Relaxed structures from a DFT study of interstitial Pt in BP (F-43m)

They can include metastable forms and reference structures, such as a clean host or a free molecule. Learned potentials proposed many of the starting structures, and made any amorphous part.

A periodic cell (B27P27Pt, charge +4, net moment 2 μB), relaxed in r2SCAN with forces of up to 0.22 eV/Å left:
55
Lattice="-6.8043 0 6.8043 0 6.8043 6.8043 -6.8043 6.8043 0" pbc="T T T"
B -4.572 4.556 0.017
B -0.051 2.203 2.193
B -4.599 6.751 2.196
B -2.274 4.529 2.254
P -3.413 3.39 3.395
P -5.686 5.644 3.39
P -7.96 7.923 3.391
B -4.903 8.707 4.275
B -2.281 2.262 4.51
B -4.542 4.52 4.51
B -6.815 6.791 4.49
B -2.265 6.766 4.548
B -0.038 4.541 4.551
B -8.935 4.67 4.579
P -5.672 3.396 5.661
P -3.416 5.647 5.66
P -7.873 5.733 5.724
P -10.208 7.937 5.661
P -5.714 7.894 5.721
P -7.959 10.194 5.661
B -4.556 2.245 6.766
B -6.788 4.527 6.794
B -2.268 4.534 6.77
B -9.079 6.818 6.795
B -4.52 6.786 6.787
B -0.015 6.786 6.77
B -2.247 9.032 6.819
B -6.82 9.088 6.787
P -10.216 10.195 7.838
P -7.936 3.416 7.931
P -10.195 5.669 7.932
P -5.687 5.69 7.915
P -12.493 7.915 7.89
P -7.913 7.921 7.914
P -3.419 7.934 7.933
P -5.674 10.188 7.932
P -7.948 12.464 7.91
B -4.563 4.562 8.976
B -2.257 6.806 9.023
B -9.05 9.033 8.977
B -6.804 11.346 9.022
B -6.808 6.798 9.07
B -4.546 9.061 9.054
P -10.185 7.752 10.139
P -12.66 10.222 10.149
P -7.948 5.66 10.202
P -5.675 7.932 10.203
P -7.836 10.194 10.207
P -10.218 12.579 10.202
Pt -10.314 10.099 10.533
B -4.561 6.814 11.348
B -6.793 9.044 11.349
P -7.946 7.926 12.46
P -12.482 12.466 12.46
P -10.017 10.394 12.735

A periodic cell (B27P27Pt, charge +2), relaxed in r2SCAN with forces of up to 0.37 eV/Å left:
55
Lattice="-6.8043 0 6.8043 0 6.8043 6.8043 -6.8043 6.8043 0" pbc="T T T"
B -2.256 2.243 0.031
B -4.55 4.549 0.044
B -2.248 0.039 2.229
B -4.536 2.277 2.287
B -6.794 4.546 2.28
B -2.276 4.539 2.285
B -4.548 6.79 2.276
P -3.406 3.409 3.412
P -5.671 5.671 3.411
P -7.926 7.951 3.439
B -4.54 4.538 4.545
B -4.548 0.064 4.589
B -6.796 2.252 4.554
B -2.276 2.284 4.556
B -8.906 4.558 4.639
B -0.059 4.561 4.583
B -6.791 6.812 4.554
B -2.266 6.799 4.555
B -4.566 8.937 4.591
P -5.677 3.402 5.662
P -7.892 5.716 5.738
P -3.409 5.672 5.668
P -5.682 7.917 5.732
P -10.206 7.96 5.694
P -7.957 10.215 5.697
B -4.563 2.234 6.765
B -6.817 4.525 6.802
B -2.267 4.554 6.787
B -9.08 6.817 6.835
B -4.526 6.799 6.818
B -6.81 9.085 6.831
B -6.806 13.594 6.813
P -10.185 10.148 7.787
P -7.958 3.412 7.937
P -5.722 5.71 7.911
P -12.471 7.923 7.931
P -3.413 7.95 7.95
P -7.941 12.462 7.946
P -10.211 5.677 7.959
P -7.933 7.938 7.959
P -5.675 10.211 7.962
B -4.697 4.383 8.664
B -6.842 2.246 9.009
B -6.808 6.804 9.107
B -9.078 9.068 9.082
P -7.957 5.674 10.218
P -10.211 7.878 10.206
P -5.666 7.95 10.216
P -7.87 10.202 10.212
P -12.726 10.096 10.313
Pt -10.609 10.707 10.342
P -10.01 12.786 10.401
P -7.939 7.931 12.482
P -12.466 12.469 12.486
P -10.188 10.215 12.627

A periodic cell (B27P27Pt), relaxed in r2SCAN with forces of up to 0.25 eV/Å left:
55
Lattice="-6.8043 0 6.8043 0 6.8043 6.8043 -6.8043 6.8043 0" pbc="T T T"
B -4.527 4.523 0.044
B -6.774 6.775 0.017
B -2.206 2.207 0.09
B -2.238 0.033 2.253
B -0.036 2.237 2.252
B -4.537 2.269 2.283
B -6.802 4.537 2.295
B -2.27 4.535 2.284
B -4.538 6.8 2.296
P -3.408 3.406 3.407
P -5.678 5.676 3.415
P -7.941 7.94 3.4
B -2.274 2.273 4.545
B -4.54 4.54 4.549
B -6.819 6.817 4.547
B -4.56 0.046 4.551
B -6.778 2.243 4.563
B -0.051 4.56 4.554
B -2.244 6.776 4.564
B -8.88 4.395 4.739
B -4.382 8.866 4.752
P -5.68 3.413 5.674
P -7.95 5.701 5.681
P -3.414 5.68 5.675
P -5.704 7.949 5.679
P -10.223 7.95 5.67
P -7.951 10.221 5.671
B -4.547 2.267 6.797
B -2.267 4.547 6.798
B -6.835 4.558 6.796
B -9.095 6.817 6.819
B -4.561 6.836 6.796
B -6.819 9.092 6.819
P -7.934 3.399 7.944
P -5.746 5.746 7.86
P -12.466 7.937 7.949
P -3.399 7.934 7.945
P -7.958 7.954 7.934
P -10.225 10.225 7.854
P -7.936 12.466 7.947
P -10.213 5.676 7.956
P -5.679 10.211 7.955
B -4.648 4.657 8.845
B -6.829 6.829 9.08
B -9.077 9.074 9.093
P -12.725 10.319 10.073
P -10.307 12.713 10.083
P -7.954 5.685 10.214
P -10.176 7.862 10.241
P -5.684 7.953 10.213
P -7.866 10.175 10.239
Pt -10.578 10.557 10.463
P -7.914 7.914 12.495
P -12.452 12.449 12.465
P -10.129 10.126 12.679

A periodic cell (B27P27Pt, charge +1, net moment 1 μB), relaxed in r2SCAN with forces of up to 0.40 eV/Å left:
55
Lattice="-6.8043 0 6.8043 0 6.8043 6.8043 -6.8043 6.8043 0" pbc="T T T"
B -2.236 2.233 0.049
B -4.541 4.541 0.041
B -2.247 0.034 2.238
B -0.059 2.208 2.227
B -4.534 2.275 2.282
B -6.791 4.546 2.28
B -2.274 4.537 2.284
B -4.544 6.795 2.285
P -3.407 3.408 3.41
P -5.673 5.675 3.415
P -7.942 7.938 3.418
B -4.54 4.54 4.548
B -4.546 0.059 4.583
B -6.787 2.252 4.558
B -2.279 2.276 4.551
B -0.058 4.561 4.555
B -6.805 6.815 4.553
B -2.256 6.791 4.559
B -8.889 4.542 4.662
B -4.475 8.93 4.655
P -5.675 3.407 5.671
P -7.899 5.71 5.736
P -3.414 5.68 5.672
P -5.69 7.942 5.694
P -10.215 7.96 5.693
P -7.957 10.218 5.681
B -4.558 2.238 6.779
B -6.81 4.544 6.817
B -2.283 4.546 6.799
B -9.082 6.821 6.834
B -4.54 6.823 6.808
B -6.811 9.093 6.821
B -6.798 13.579 6.811
P -10.226 10.173 7.824
P -7.947 3.401 7.94
P -5.711 5.734 7.906
P -12.476 7.918 7.934
P -3.406 7.944 7.945
P -7.939 7.952 7.948
P -7.945 12.459 7.944
P -10.209 5.677 7.956
P -5.675 10.214 7.955
B -4.812 4.364 8.738
B -6.813 6.822 9.097
B -9.076 9.073 9.088
P -7.958 5.686 10.211
P -10.193 7.875 10.222
P -5.664 7.95 10.216
P -12.731 10.204 10.154
P -7.863 10.204 10.219
Pt -10.571 10.668 10.369
P -10.029 12.758 10.379
P -7.927 7.926 12.485
P -12.461 12.458 12.469
P -10.174 10.176 12.638

A periodic cell (B27P27Pt, charge +3, net moment 1 μB), relaxed in r2SCAN with forces of up to 0.23 eV/Å left:
55
Lattice="-6.8043 0 6.8043 0 6.8043 6.8043 -6.8043 6.8043 0" pbc="T T T"
B -0.05 2.207 2.197
B -4.588 6.736 2.184
B -2.278 4.521 2.262
P -3.411 3.39 3.387
P -5.677 5.646 3.387
P -7.957 7.931 3.389
B -4.902 8.684 4.279
B -2.278 2.264 4.52
B -4.541 4.52 4.52
B -0.039 4.537 4.549
B -6.806 6.797 4.492
B -2.267 6.76 4.546
B -8.942 4.679 4.561
P -5.669 3.397 5.655
P -3.415 5.646 5.658
P -7.868 5.733 5.713
P -10.207 7.938 5.653
P -5.715 7.9 5.732
P -7.96 10.195 5.66
B -4.554 2.246 6.773
B -6.791 4.527 6.794
B -2.264 4.54 6.78
B -9.079 6.809 6.789
B -4.519 6.788 6.795
B -2.249 9.036 6.817
B -6.826 9.087 6.799
B -4.575 11.353 6.816
P -10.215 10.197 7.84
P -7.933 3.414 7.929
P -10.193 5.662 7.922
P -5.685 5.687 7.917
P -12.489 7.915 7.889
P -7.926 7.918 7.919
P -3.418 7.939 7.933
P -5.676 10.189 7.934
P -7.947 12.469 7.911
B -4.558 4.57 8.989
B -2.258 6.82 9.03
B -9.049 9.037 8.988
B -6.799 11.349 9.029
B -6.812 6.794 9.073
B -4.545 9.065 9.068
P -7.949 5.656 10.192
P -10.216 7.741 10.156
P -5.679 7.932 10.192
P -12.655 10.213 10.157
P -7.836 10.196 10.202
P -10.212 12.589 10.194
Pt -10.32 10.088 10.531
B -4.559 6.818 11.344
B -6.794 9.047 11.347
P -7.948 7.926 12.453
P -12.482 12.467 12.452
P -10.019 10.395 12.721
B -6.819 6.788 13.576

A periodic cell (B27P27Pt, charge +2), relaxed in r2SCAN with forces of up to 0.26 eV/Å left:
55
Lattice="-6.8043 0 6.8043 0 6.8043 6.8043 -6.8043 6.8043 0" pbc="T T T"
B -2.263 2.264 0.007
B -4.534 4.534 0.032
B -6.797 6.797 0.033
B -4.545 2.268 2.308
B -6.802 4.519 2.291
B -2.28 4.529 2.305
B -9.06 6.778 2.312
B -4.524 6.808 2.283
B -6.8 9.046 2.311
P -3.387 3.369 3.427
P -5.657 5.669 3.362
P -7.944 7.925 3.437
B -4.5 4.503 4.473
B -6.806 6.806 4.543
B -11.341 6.796 4.576
B -9.066 9.059 4.582
B -6.798 11.336 4.577
P -5.677 3.27 5.687
P -8.037 5.666 5.686
P -3.205 5.683 5.657
P -10.205 7.928 5.702
P -5.651 8.077 5.653
P -7.927 10.198 5.704
Pt -5.449 5.635 6.138
B -4.211 7.173 6.609
B -6.987 4.401 6.847
B -9.087 6.805 6.845
B -11.33 9.049 6.846
B -6.793 9.088 6.848
B -9.03 11.334 6.856
P -7.929 7.929 7.949
P -7.997 3.33 8.026
P -10.207 5.663 7.965
P -12.471 7.928 7.964
P -3.368 7.959 8.036
P -10.208 10.21 7.954
P -5.657 10.208 7.969
P -7.917 12.47 7.976
P -5.864 5.465 8.256
B -6.823 6.822 9.126
B -9.06 9.078 9.077
B -11.322 11.308 9.142
P -7.946 5.646 10.242
P -5.663 7.919 10.238
P -10.194 7.953 10.199
P -12.485 10.187 10.246
P -7.934 10.205 10.224
P -10.215 12.471 10.242
B -9.009 6.861 11.304
B -6.81 9.043 11.333
B -11.304 9.117 11.317
B -9.094 11.327 11.346
P -7.919 7.94 12.503
P -10.205 10.213 12.497
P -12.47 12.47 12.507

A periodic cell (B27P27Pt), relaxed in r2SCAN with forces of up to 0.33 eV/Å left:
55
Lattice="-6.8043 0 6.8043 0 6.8043 6.8043 -6.8043 6.8043 0" pbc="T T T"
B -2.14 4.338 2.243
B -6.793 4.541 2.267
B -9.051 6.789 2.268
B -4.842 7.081 2.419
Pt -3.211 6.026 2.946
P -3.366 3.312 3.39
P -5.76 5.708 3.423
P -7.915 7.924 3.39
B -9.057 4.524 4.537
B -4.509 4.528 4.54
B -9.044 9.035 4.546
B -6.819 6.805 4.574
B -4.559 9.112 4.61
B -6.751 11.276 4.569
B -2.15 6.725 4.684
P -5.641 3.393 5.643
P -3.363 5.638 5.735
P -7.911 5.661 5.652
P -10.181 7.912 5.651
P -5.661 7.923 5.692
P -7.921 10.172 5.68
B -9.031 6.784 6.745
B -9.044 2.248 6.795
B -6.77 4.522 6.792
B -4.512 6.789 6.818
B -6.801 9.045 6.845
B -11.313 9.062 6.779
B -9.049 11.309 6.827
B -4.553 11.29 6.757
P -10.042 5.462 7.656
P -7.864 3.34 7.902
P -5.644 5.654 7.928
P -12.489 7.947 7.853
P -3.375 7.924 7.928
P -10.192 10.2 7.921
P -5.653 10.198 7.945
P -7.921 12.465 7.923
P -7.949 7.902 7.96
B -6.763 6.782 9.076
B -13.576 9.047 9.05
B -4.517 9.043 9.068
B -9.07 9.108 9.067
B -11.322 11.324 9.077
P -7.78 5.599 10.229
P -5.646 7.921 10.191
P -10.314 8.165 10.19
P -12.458 10.188 10.208
P -7.919 10.206 10.19
P -10.186 12.458 10.195
B -6.781 9.067 11.319
B -11.323 13.587 11.335
P -7.911 7.941 12.455
P -10.195 10.189 12.473
P -12.46 12.452 12.462
B -6.799 6.792 13.581

A periodic cell (B64P64Pt, charge +2), relaxed in r2SCAN with forces of up to 0.13 eV/Å left:
129
Lattice="-9.0723 0 9.0723 0 9.0723 9.0723 -9.0723 9.0723 0" pbc="T T T"
B -2.261 2.259 0
B -4.51 4.504 0.025
B -9.07 9.066 0.007
B -6.817 6.809 0.052
B -4.529 2.27 2.265
B -6.802 4.531 2.279
B -2.273 4.527 2.264
B -9.076 6.805 2.28
B -4.538 6.796 2.28
B -11.334 9.072 2.266
B -6.81 9.071 2.282
B -9.072 11.333 2.266
P -3.402 3.401 3.405
P -5.671 5.664 3.413
P -7.94 7.934 3.412
P -10.203 10.203 3.403
B -4.495 0.052 4.487
B -6.799 2.27 4.537
B -2.269 2.262 4.527
B -9.069 4.533 4.541
B -4.535 4.531 4.541
B -0.058 4.489 4.487
B -11.32 6.808 4.529
B -6.804 6.801 4.542
B -2.273 6.796 4.538
B -9.074 9.071 4.539
B -4.536 9.065 4.541
B -6.81 11.316 4.53
P -5.67 3.402 5.674
P -7.937 5.667 5.673
P -3.404 5.663 5.673
P -10.199 7.938 5.673
P -5.67 7.933 5.674
P -12.451 10.231 5.683
P -7.942 10.196 5.673
P -10.237 12.443 5.683
B -9.072 2.263 6.807
B -11.326 4.521 6.809
B -6.804 4.533 6.805
B -9.072 6.8 6.805
B -4.533 6.801 6.803
B -11.333 9.071 6.808
B -6.803 9.069 6.804
B -2.264 9.069 6.806
B -13.611 11.345 6.814
B -9.079 11.326 6.81
B -4.522 11.32 6.81
B -11.35 13.603 6.814
B -6.81 0.081 6.872
B -13.477 6.837 6.866
B -0.083 6.802 6.871
B -6.841 13.472 6.865
P -7.938 3.399 7.936
P -10.203 5.665 7.936
P -5.666 5.666 7.931
P -7.935 7.933 7.932
P -3.4 7.934 7.935
P -10.207 10.199 7.949
P -5.67 10.2 7.937
P -12.476 12.469 7.944
P -12.425 7.967 8.01
P -14.739 10.249 7.992
P -7.974 12.42 8.008
P -10.254 14.732 7.991
B -6.813 2.276 9.087
B -9.079 4.527 9.062
B -4.536 4.532 9.067
B -11.326 6.791 9.091
B -6.801 6.799 9.057
B -2.276 6.809 9.084
B -13.613 9.079 9.101
B -9.068 9.064 9.068
B -4.526 9.079 9.058
B -11.342 11.335 9.079
B -6.796 11.324 9.089
B -9.085 13.606 9.101
P -10.205 3.397 10.206
P -12.472 5.667 10.221
P -7.941 5.659 10.175
P -14.743 7.943 10.237
P -10.21 7.938 10.202
P -5.658 7.941 10.171
P -17.009 10.2 10.212
P -12.465 10.203 10.226
P -7.941 10.206 10.2
P -3.399 10.203 10.206
P -14.735 12.448 10.186
P -10.211 12.46 10.226
P -5.672 12.465 10.22
P -12.45 14.734 10.182
P -7.95 14.734 10.238
P -10.205 17.005 10.211
B -6.819 4.484 11.267
B -9.095 6.782 11.298
B -4.483 6.82 11.262
B -6.782 9.092 11.293
B -13.609 11.332 11.346
B -11.338 13.606 11.344
B -11.335 9.061 11.353
B -9.066 11.33 11.35
P -14.667 14.669 12.263
P -7.992 7.991 12.376
P -10.229 5.668 12.459
P -12.477 7.931 12.481
P -14.74 10.194 12.477
P -10.198 10.195 12.487
P -5.672 10.224 12.458
P -17.003 12.46 12.468
P -12.459 12.456 12.473
P -7.938 12.471 12.481
P -10.2 14.735 12.476
P -12.462 17.002 12.466
B -6.776 6.796 13.066
B -9.06 9.055 13.628
B -11.333 11.328 13.616
B -13.602 13.596 13.595
P -10.219 7.925 14.747
P -12.469 10.192 14.743
P -7.932 10.217 14.744
P -14.74 12.41 14.737
P -10.198 12.466 14.742
P -12.416 14.739 14.734
Pt -15.283 15.273 14.829
P -17.338 14.523 14.935
P -14.535 17.328 14.933
P -10.2 10.197 17.012
P -12.465 12.462 17.009
P -17.004 16.998 17.028
P -14.74 14.734 17.145

A periodic cell (B64P64Pt), relaxed in r2SCAN with forces of up to 0.15 eV/Å left:
129
Lattice="-9.0723 0 9.0723 0 9.0723 9.0723 -9.0723 9.0723 0" pbc="T T T"
B -6.808 6.804 0.005
B -6.807 4.538 2.275
B -9.073 6.802 2.272
B -4.591 6.819 2.319
B -6.809 9.073 2.276
B -9.065 11.315 2.282
P -3.405 3.401 3.399
P -5.688 5.672 3.424
P -7.938 7.934 3.407
P -10.207 10.195 3.408
B -2.268 2.269 4.53
B -4.533 4.537 4.537
B -6.799 6.802 4.539
B -9.073 9.068 4.538
B -2.256 6.803 4.552
B -4.543 9.069 4.563
B -6.801 11.318 4.558
B -9.062 13.559 4.593
P -7.912 5.668 5.646
P -5.66 3.396 5.665
P -3.398 5.667 5.674
P -10.205 7.937 5.662
P -5.678 7.932 5.688
P -12.476 10.21 5.654
P -7.943 10.192 5.687
P -10.207 12.455 5.687
B -9.038 6.796 6.742
B -6.784 4.535 6.796
B -4.529 6.801 6.807
B -11.34 9.086 6.785
B -6.819 9.055 6.832
B -2.267 9.069 6.809
B -13.606 11.335 6.805
B -9.075 11.348 6.799
B -4.544 11.336 6.822
B -11.339 13.604 6.809
B -6.803 13.608 6.812
B -9.072 15.872 6.81
P -10.089 5.506 7.705
P -7.875 3.348 7.915
P -5.654 5.667 7.936
P -3.399 7.936 7.943
P -12.548 7.983 7.859
P -14.746 10.201 7.937
P -10.213 10.247 7.908
P -12.478 12.475 7.941
P -7.941 12.476 7.941
P -10.207 14.739 7.942
P -7.965 7.919 7.968
P -5.679 10.2 7.951
B -9.005 4.365 9.018
B -9.092 9.163 9.039
B -6.761 6.803 9.086
B -13.633 9.089 9.066
B -4.533 9.072 9.077
B -15.853 11.315 9.073
B -11.348 11.35 9.077
B -6.806 11.347 9.079
B -2.277 11.317 9.071
B -13.606 13.603 9.081
B -9.074 13.608 9.078
B -4.553 13.617 9.076
B -11.34 15.873 9.076
B -9.072 18.139 9.075
B -11.665 7.059 9.182
Pt -9.943 6.178 9.825
P -10.431 8.288 10.117
P -10.204 3.337 10.203
P -14.757 7.945 10.213
P -5.655 7.944 10.211
P -17.006 10.197 10.207
P -12.506 10.236 10.221
P -7.943 10.223 10.206
P -3.406 10.198 10.208
P -14.718 12.442 10.216
P -10.21 12.477 10.211
P -5.676 12.477 10.209
P -12.473 14.74 10.212
P -7.94 14.741 10.211
P -10.207 17.006 10.209
P -7.739 5.609 10.276
P -12.586 5.708 10.251
B -11.334 4.542 11.347
B -6.808 9.076 11.33
B -9.08 11.345 11.349
B -4.538 11.341 11.338
B -11.34 13.609 11.346
B -13.608 15.869 11.347
B -11.342 18.139 11.343
B -11.408 9.171 11.44
B -13.611 11.344 11.353
B -15.807 13.52 11.391
B -8.863 6.623 11.558
P -12.484 7.939 12.503
P -7.924 7.958 12.488
P -14.741 10.198 12.486
P -10.212 10.233 12.513
P -5.673 10.205 12.468
P -17.005 12.441 12.5
P -12.472 12.475 12.482
P -7.941 12.473 12.477
P -14.73 14.729 12.494
P -10.206 14.741 12.477
P -12.476 17.004 12.476
P -10.169 5.619 12.573
B -6.805 6.807 13.613
B -9.075 9.075 13.614
B -4.542 9.069 13.602
B -11.342 11.345 13.622
B -6.804 11.338 13.607
B -13.605 13.604 13.618
B -9.072 13.606 13.609
B -11.343 15.872 13.611
P -7.936 10.197 14.74
P -10.21 12.455 14.733
P -12.486 14.738 14.739
P -14.754 17.004 14.73
P -10.201 7.939 14.751
P -12.476 10.209 14.758
P -14.743 12.469 14.753
P -17.007 14.736 14.754
B -11.379 13.559 15.835
B -13.636 15.877 15.847
B -9.063 11.326 15.871
B -15.878 18.138 15.875
P -10.203 10.198 17.01
P -12.482 12.472 17.025
P -14.749 14.747 17.008
P -17.011 17.006 17.013

A periodic cell (B64P64Pt, charge +1, net moment 1 μB), relaxed in r2SCAN:
129
Lattice="-9.0723 0 9.0723 0 9.0723 9.0723 -9.0723 9.0723 0" pbc="T T T"
B -4.498 4.49 0.04
B -6.81 6.807 0.038
B -6.802 4.532 2.274
B -2.274 4.525 2.263
B -9.073 6.801 2.273
B -4.535 6.799 2.274
B -6.805 9.068 2.274
B -9.078 11.316 2.258
P -3.405 3.398 3.404
P -5.669 5.666 3.406
P -7.938 7.933 3.406
P -10.209 10.193 3.401
B -4.481 0.068 4.496
B -6.801 2.27 4.537
B -2.264 2.267 4.529
B -9.067 4.533 4.539
B -4.536 4.533 4.538
B -0.071 4.457 4.474
B -11.316 6.807 4.53
B -6.803 6.801 4.538
B -2.273 6.797 4.534
B -9.072 9.068 4.538
B -4.536 9.064 4.539
B -6.81 11.312 4.527
P -5.669 3.402 5.672
P -7.936 5.667 5.672
P -3.403 5.666 5.67
P -10.197 7.939 5.674
P -5.67 7.932 5.672
P -12.441 10.238 5.675
P -7.941 10.196 5.672
P -10.227 12.446 5.67
B -4.532 2.278 6.811
B -11.308 4.51 6.814
B -6.803 4.533 6.805
B -2.27 4.533 6.803
B -9.068 6.802 6.805
B -4.535 6.8 6.804
B -0.058 6.813 6.816
B -11.32 9.085 6.812
B -6.803 9.067 6.805
B -2.273 9.07 6.805
B -9.075 11.332 6.804
B -4.525 11.314 6.812
B -6.828 13.48 6.846
B -6.807 0.086 6.858
B -13.405 6.821 6.917
P -7.938 3.399 7.937
P -10.197 5.667 7.941
P -5.669 5.666 7.936
P -7.934 7.933 7.937
P -3.405 7.934 7.939
P -10.197 10.209 7.947
P -5.671 10.197 7.942
P -12.47 12.476 7.941
P -12.408 7.982 8.013
P -14.737 10.249 7.982
P -7.964 12.446 7.973
P -10.228 14.74 7.956
B -6.809 2.272 9.082
B -9.076 4.528 9.067
B -4.536 4.533 9.07
B -11.317 6.8 9.098
B -6.804 6.798 9.066
B -2.277 6.801 9.08
B -13.608 9.085 9.099
B -9.065 9.068 9.073
B -4.537 9.068 9.071
B -11.338 11.341 9.077
B -6.803 11.33 9.082
B -2.261 11.323 9.072
B -9.081 13.612 9.084
B -9.066 18.127 9.066
P -10.206 3.391 10.204
P -12.465 5.665 10.219
P -7.944 5.659 10.187
P -14.741 7.942 10.225
P -10.203 7.938 10.207
P -5.672 7.937 10.196
P -17.008 10.191 10.201
P -12.466 10.21 10.223
P -7.936 10.205 10.209
P -3.402 10.196 10.207
P -14.738 12.448 10.184
P -10.208 12.472 10.216
P -5.668 12.458 10.222
P -12.474 14.739 10.204
P -7.945 14.738 10.224
P -10.205 17.001 10.206
B -6.821 4.469 11.269
B -9.095 6.797 11.312
B -4.54 6.805 11.317
B -11.335 9.067 11.349
B -6.798 9.077 11.326
B -13.609 11.336 11.345
B -9.07 11.337 11.346
B -4.535 11.333 11.342
B -11.341 13.61 11.344
B -11.342 18.131 11.339
P -14.761 14.678 12.333
P -7.986 7.974 12.423
P -10.228 5.66 12.453
P -12.475 7.933 12.477
P -14.74 10.193 12.473
P -10.205 10.206 12.483
P -5.671 10.216 12.466
P -17.011 12.441 12.454
P -12.467 12.465 12.473
P -7.936 12.472 12.477
P -10.198 14.738 12.473
P -12.476 16.997 12.477
B -7.071 6.59 13.244
B -9.077 9.071 13.621
B -11.339 11.336 13.614
B -13.61 13.591 13.603
P -10.226 7.942 14.742
P -12.471 10.195 14.743
P -7.935 10.216 14.743
P -14.739 12.405 14.741
P -10.191 12.462 14.743
P -17.248 14.668 14.73
P -12.386 14.73 14.747
Pt -15.092 15.267 14.9
P -14.512 17.354 14.938
B -9.068 11.334 15.877
P -10.199 10.193 17.007
P -12.462 12.456 17.01
P -16.995 16.996 17.002
P -14.717 14.715 17.162

A periodic cell (B27P27Pt), relaxed in r2SCAN with forces of up to 0.20 eV/Å left:
55
Lattice="-6.8043 0 6.8043 0 6.8043 6.8043 -6.8043 6.8043 0" pbc="T T T"
B -2.172 2.221 0.088
B -4.515 4.531 0.061
B -0.033 2.227 2.249
B -4.511 2.273 2.288
B -6.772 4.543 2.291
B -2.251 4.538 2.292
B -9.022 6.829 2.256
B -4.518 6.803 2.307
P -3.386 3.41 3.416
P -5.657 5.68 3.425
P -7.923 7.935 3.414
B -4.521 0.039 4.557
B -6.762 2.264 4.564
B -8.923 4.512 4.638
B -4.516 4.545 4.557
B -0.045 4.572 4.553
B -6.801 6.807 4.561
B -2.216 6.777 4.567
B -9.056 9.077 4.552
B -4.313 8.792 4.816
P -5.657 3.421 5.684
P -7.927 5.695 5.7
P -3.391 5.685 5.682
P -5.694 7.94 5.692
P -10.196 7.954 5.682
P -7.928 10.221 5.673
B -6.8 4.561 6.815
B -13.553 6.784 6.821
B -9.071 6.82 6.831
B -4.537 6.84 6.804
B -11.331 9.076 6.805
B -6.798 9.095 6.826
B -9.048 11.355 6.8
P -7.912 3.402 7.95
P -5.7 5.76 7.882
P -7.937 7.963 7.948
P -10.2 10.225 7.865
P -7.909 12.471 7.942
P -10.193 5.682 7.965
P -12.443 7.939 7.956
P -3.379 7.937 7.951
P -5.655 10.211 7.962
B -4.609 4.648 8.876
B -6.803 6.837 9.09
B -9.058 9.083 9.103
P -12.781 10.391 9.991
P -7.937 5.693 10.22
P -5.654 7.957 10.217
P -7.859 10.206 10.23
P -10.196 12.65 10.169
P -10.147 7.85 10.253
Pt -10.681 10.443 10.516
P -7.889 7.924 12.494
P -12.433 12.451 12.468
P -10.119 10.139 12.701

A periodic cell (B27P27Pt, charge +1, net moment 1 μB), relaxed in HSE06 with forces of up to 0.44 eV/Å left:
55
Lattice="-6.8043 0 6.8043 0 6.8043 6.8043 -6.8043 6.8043 0" pbc="T T T"
B -4.54 4.537 0.041
B -2.225 2.227 0.053
B -2.238 0.043 2.229
B -0.06 2.2 2.221
B -4.535 2.278 2.286
B -6.792 4.542 2.281
B -2.273 4.537 2.284
B -4.543 6.792 2.287
P -3.406 3.411 3.41
P -5.675 5.672 3.412
P -7.941 7.938 3.421
B -4.541 4.54 4.547
B -4.547 0.068 4.588
B -6.785 2.256 4.561
B -2.278 2.28 4.551
B -0.059 4.559 4.556
B -6.801 6.813 4.553
B -2.259 6.79 4.56
B -4.484 8.936 4.649
B -8.903 4.542 4.659
P -5.675 3.411 5.674
P -7.903 5.714 5.733
P -3.414 5.676 5.671
P -5.695 7.944 5.699
P -10.208 7.962 5.692
P -7.959 10.219 5.683
B -4.56 2.235 6.776
B -2.284 4.548 6.803
B -6.809 4.55 6.816
B -9.084 6.82 6.839
B -4.539 6.822 6.805
B -6.817 9.094 6.825
B -6.793 13.577 6.806
P -10.227 10.168 7.82
P -7.942 3.406 7.941
P -5.71 5.737 7.907
P -12.472 7.912 7.932
P -3.411 7.948 7.943
P -7.939 12.459 7.941
P -10.211 5.673 7.956
P -7.942 7.952 7.952
P -5.675 10.211 7.953
B -4.811 4.36 8.745
B -6.816 6.821 9.1
B -9.08 9.074 9.089
P -7.958 5.683 10.212
P -10.194 7.877 10.221
P -5.667 7.951 10.214
P -12.737 10.191 10.158
P -7.866 10.201 10.22
Pt -10.572 10.665 10.365
P -10.02 12.783 10.381
P -7.924 7.922 12.48
P -12.456 12.454 12.464
P -10.169 10.168 12.643

A periodic cell (B27P27Pt), relaxed in HSE06 with forces of up to 0.31 eV/Å left:
55
Lattice="-6.8043 0 6.8043 0 6.8043 6.8043 -6.8043 6.8043 0" pbc="T T T"
B -2.141 4.345 2.238
B -6.796 4.543 2.266
B -9.053 6.789 2.271
B -4.833 7.081 2.417
Pt -3.207 6.028 2.948
P -3.365 3.314 3.39
P -5.762 5.708 3.425
P -7.913 7.924 3.386
B -6.779 2.265 4.516
B -9.059 4.525 4.536
B -4.504 4.534 4.535
B -9.043 9.033 4.545
B -6.822 6.806 4.574
B -4.567 9.118 4.625
B -6.745 11.266 4.577
B -2.148 6.721 4.672
P -5.636 3.397 5.639
P -7.91 5.655 5.65
P -3.359 5.638 5.735
P -10.184 7.912 5.65
P -5.666 7.92 5.697
P -7.922 10.168 5.684
B -9.03 6.779 6.739
B -9.045 2.248 6.798
B -6.765 4.522 6.79
B -4.51 6.788 6.819
B -11.311 9.065 6.779
B -9.046 11.308 6.83
B -4.565 11.28 6.755
B -6.809 9.037 6.852
P -10.046 5.452 7.642
P -12.492 7.948 7.847
P -7.859 3.34 7.898
P -5.641 5.651 7.927
P -3.374 7.922 7.929
P -10.194 10.202 7.921
P -5.661 10.191 7.948
P -7.922 12.47 7.923
P -7.957 7.893 7.967
B -13.574 9.046 9.048
B -6.757 6.782 9.077
B -4.515 9.043 9.067
B -9.07 9.114 9.067
B -11.322 11.325 9.079
P -7.763 5.592 10.233
P -5.645 7.924 10.193
P -10.322 8.186 10.197
P -12.456 10.185 10.206
P -7.918 10.208 10.193
P -10.187 12.459 10.196
B -11.324 13.587 11.334
P -7.914 7.946 12.45
P -10.19 10.193 12.476
P -12.461 12.455 12.462
B -6.804 6.794 13.576
